First-principles data

InAl₂PAs₂ in Imm2, pressurized to 4 GPa by TPSSh → calculated smallest direct gap 2.376 eV
AlS (aluminum monosulfide) in P6₃/mmc, pressurized to 6 GPa by HSE06+D3 → calculated smallest direct gap 2.999 eV
CaCuTeF in P4/nmm by DFT-LDA → calculated smallest direct gap 2.043 eV
β-zinc molybdate by r2SCAN0+SOC → calculated smallest direct gap 4.568 eV [expt.: band gap 3.17 eV (powder, diffuse reflectance)]
TaNbCo₂Si₂ in P4̄m2, (001)-plane biaxial strain: +0.75% by DD-r2SCANH+SOC (remark: doubtful: the step to a band edge, which was taken from another method's bands, may not hold here) → calculated smallest direct gap 1.748 eV
Ba₄P₂FBr in P2/m by HSE06 hybrid DFT → calculated smallest direct gap 1.689 eV
ZnHfN₂ in R3̄m by HSE06 hybrid DFT → calculated smallest direct gap 3.844 eV, hole mass (harmonic mean over directions) 0.562 m_e
Cu₂HgZrSe₂Te₂ in Fmm2 by r2SCAN meta-GGA → calculated smallest direct gap 0.435 eV
InBNP in P3m1, at 10 GPa by MS1 → calculated smallest direct gap 0.269 eV
Pb₄Zr₃O₁₀ in I4/mmm by r2SCAN+rVV10 → calculated smallest direct gap 2.509 eV
GeSi₃ in P4̄m2, (001)-plane biaxial strain: +0.75% by HSE06 hybrid DFT → calculated smallest direct gap 1.147 eV
RbRhTe₂ in R3̄m, same cell size and shape as KRhTe₂ by r2SCAN meta-GGA → calculated smallest direct gap 0.906 eV
tetragonal silicon disulfide in I4̄2d by GLLB-SC → calculated smallest direct gap 5.420 eV
Na2H2ClF3 in Pm, +4.5% biaxial strain in the (001) plane by sX-LDA → calculated smallest direct gap 5.586 eV
AlSiCN in P3m1, (112̄0)-plane biaxial strain: -3% by DFT-LDA → calculated smallest direct gap 4.457 eV
RbSrTlCl₆ in P312 by r2SCAN+D4 → calculated smallest direct gap 3.056 eV
KYF₄ (potassium yttrium tetrafluoride) in P4/mmm by CAM-B3LYP → calculated smallest direct gap 12.32 eV
Y2SnSe4 in C2/m by TASK → calculated smallest direct gap 2.154 eV
BaGaAlTe₄ in P4/nbm by DD-r2SCANH+SOC → calculated smallest direct gap 1.883 eV
SbS2 in C2/m, +0.5% biaxial strain in the (001) plane by DD-r2SCANH → calculated smallest direct gap 1.365 eV
CoAsS (cobalt arsenic sulfide) in Pmn2₁ by HSE12s → calculated smallest direct gap 2.046 eV
Na2CdGeTe2Se2 in C2, on the lattice of Ag2CdGeTe2Se2 by PBE0 → calculated smallest direct gap 2.403 eV
NaKAuAs in Ama2 by HSE06 hybrid DFT → calculated smallest direct gap 1.417 eV
Cs₂BiOF₅ in I4mm by HSE06 hybrid DFT → calculated smallest direct gap 3.652 eV
In3SiCN3 in Pm by r2SCAN+D4 → calculated smallest direct gap 1.146 eV
Ag2Cu2TiTe4 in I-42m, -1.5% biaxial strain in the (001) plane by r2SCAN0 → calculated smallest direct gap 2.628 eV, energy relative to the unstrained cell 2.269 meV/atom, mean in-plane stress, positive in tension -0.915 GPa
Al₄Se₄BrClI₂ in P1 by SCAN0 → calculated smallest direct gap 3.834 eV
SrAl2S4 in Cccm by HSE06 hybrid DFT → calculated smallest direct gap 5.037 eV
CdZn3Se4 in R3m, -1.2% biaxial strain in the (11-20) plane by GW (G₀W₀@r2SCAN) → calculated smallest direct gap 2.025 eV [expt.: CdZn3Se4 (alloy, F-43m): band gap 2.46 eV (film, 15 K, photoluminescence)]
Ga₄PAs₂Sb in I4̄, [110] axis strained uniaxially by -2% by HSE06 hybrid DFT → calculated smallest direct gap 1.103 eV, energy relative to the unstrained cell 3.590 meV/atom, uniaxial stress, positive in tension -2.458 GPa
NbIrPb in F-43m by DD-PBE0 → calculated smallest direct gap 1.357 eV
K₂GeBr₄ in C2/m, (001)-plane biaxial strain: +1% by DFT-LDA → calculated smallest direct gap 2.410 eV